| Crystal | Symmetry | expt. | Theory | E_f [eV/atom] |
|---|---|---|---|---|
| MnAl₇Ru₈O₃₂ | #2 | - | r2SCAN meta-GGA | -1.93 |
| ScTiN₂ | #166 | - | r2SCAN meta-GGA | -2.06 |
| 1T-TiS₂ | - | formation enthalpy = -407 kJ/mol (powder, thermochemical tables of Kubaschewski et al.) | r2SCAN+D4 | -1.52 |
| Sr₂₀Au₇GaO₃₂ | #121 | - | r2SCANh | -2.23 |
| CuBeGaSe₃ | #8 | - | HSE06 hybrid DFT | -0.71 |
| AgAsSe | Pnma | - | r2SCAN meta-GGA | -0.09 |
| Zr₁₀Al₃Sb₃ | #42 | - | r2SCAN meta-GGA | -0.68 |
| antiperovskite Co₃PdN | - | - | r2SCAN meta-GGA | -0.02 |
| La₁₁V₄O₂₆ | #1 | - | r2SCAN+U | -3.47 |
| IrZn₄ | #87 | - | r2SCAN meta-GGA | -0.21 |
| Zr₁₆SiAs₁₅ | #229 | - | r2SCAN meta-GGA | -1.25 |
| orthorhombic Mo₂NiB₂ | - | - | r2SCAN meta-GGA | -0.51 |
| Lu₈Bi₇SbO₃₂ | #5 | - | r2SCANh | -2.21 |
| Ba₂OTe | #129 | - | HSE06 hybrid DFT | -2.35 |
| GaAl₅₃N₅₄ | #146 | - | r2SCAN meta-GGA | -1.61 |
| W₂Mo₃Si₃ | #72 | - | r2SCAN meta-GGA | -0.30 |